First-principles data

At the DFT (LDA) level, MoWNbSi₆ (I4mm, #107) (remark: doubtful: it includes the strain energy of another functional's geometry) shows an E_f of -0.51 eV atom⁻¹.

According to MACE-MPA-0+D3(BJ) (machine-learned potential), GdKSeTe (R3m, #160) (+2.25% isotropic strain within the (0001) plane) has a V/N of 32.6 Å³/atom.

According to DFT (r2SCAN), a 2D slab of HfSeO has a frequency of the lowest Γ-point optical mode (negative values denote imaginary frequencies) of 130.9 1/cm.

According to hybrid DFT (HSE06), a 2D slab of WSSe has a computed E_gap of 2.39 eV.

At the MACE-MPA-0 (machine-learned potential) level, Ag₆TeSe₅ (P3m1, #156) (-3% isotropic strain within the (0001) plane) shows a strain energy of 7.672 meV per atom and an avg. in-plane stress (+ = tension) of -1.533 GPa.

According to DFT (LDA), Nb₂HfO₆ (I4/mmm, #139) has an E_f of -3.22 eV atom⁻¹.

According to DFT-PBEsol, AgCuClBr (P3m1) has an a-axis lattice constant of 3.972 Å, a unit cell dimension c of 6.829 Å, a ρ of 5.103 g/cc and an average nearest-neighbour interatomic distance of 2.381 Å.

At the Vashishta (force field) level, β-cristobalite SiO2 (I-42d) (at 7.5 GPa) shows a V/N of 11.7 Å³/atom. As measured, SiO2 (P3121) at ambient pressure has a volume of 12.58 Å³/atom (diffraction).